BeTe (F-43m) | PET-OMat, Reuss's bound at 300 K, on a structure that the potential relaxed and DFT didn't | bulk modulus K: 53 GPa [lab value: bulk modulus 66.8 GPa (zinc blende (B3), powder, 300 K)]
spinel CdIn2O4 (Fd-3m) | BEEF-vdW | computed minimum direct energy gap: 1.05 eV
B2 TlBr | PBE0 | θ_Debye: 113 K [lab value: Debye temperature 114 K (from elastic constants)]
chalcopyrite CdSiAs2 (I-42d) | r2SCAN+rVV10 | low-frequency dielectric constant: 13.6
Ba3V4O13 (C2/c) | DFT (LDA) | a: 15.663 angstrom | cell length b: 8.668 angstrom | c: 10.007 angstrom | lattice angle β: 111.90 deg [lab value: a = 16.107, b = 8.949, c = 10.171 Å (powder XRD, on the paper's own axes)]
monoclinic Zn2MoO7Se (P21, No. 4) | rVV10 | enthalpy of formation: -1.61 eV/atom
alpha-LiIO3 | r2SCAN+rVV10 | computed band-gap energy: 4.14 eV [lab value: band gap 4.37 eV (room-temperature experimental gap)]
spinel Cr2CdSe4 (Fd-3m, No. 227) | hybrid DFT (HSE06) | computed band-gap energy: 1.27 eV [lab value: optical gap 1.35 eV (spinel, 190 K, optical absorption edge)]
cubic TiBaO3 (Pm-3m, No. 221) | vdW-DF-cx | a: 3.978 angstrom [lab value: a = 3.98 Å (E2_1 (perovskite type))]
rock-salt CoO (Fm-3m) | r2SCAN+D3 (remark: D3 may have made this false) | computed minimum direct energy gap: 1.43 eV
cubic BaF2 (Fm-3m, No. 225), structure relaxed at the r²SCAN level | r2SCAN with independent particles and HSE06's gap | ε∞: 2.26 [lab value: electronic permittivity 2.1]
cubic WAl6Ca4O16 (I-43m, No. 217) | DFT (r2SCAN) | a: 9.358 angstrom [lab value: a = 9.29 Å (diffraction)]
rhombohedral Ni3TeO6 (R3, No. 146) | LAK | site-resolved spin magnetic moment of Ni: 1.68 μ_B [lab value: ordered moment 2.03 μB (for Ni, neutron powder diffraction)]
BiAgCs2Br6 double perovskite | vdW-DF2 | a: 11.686 angstrom [lab value: a = 11.25 Å (cubic double perovskite, single crystal, 298 K)]
monoclinic TaYSr2O6 (P21/c, No. 14) | PBE+D3 | low-frequency dielectric constant: 28.2 [lab value: Sr(Y0.5Ta0.5)O3 (alloy, perovskite): static permittivity 28 (ceramic, microwave frequency)]
sulvanite Cu3NbS4 (P-43m) | vdW-DF-cx | enthalpy of formation: -0.60 eV/atom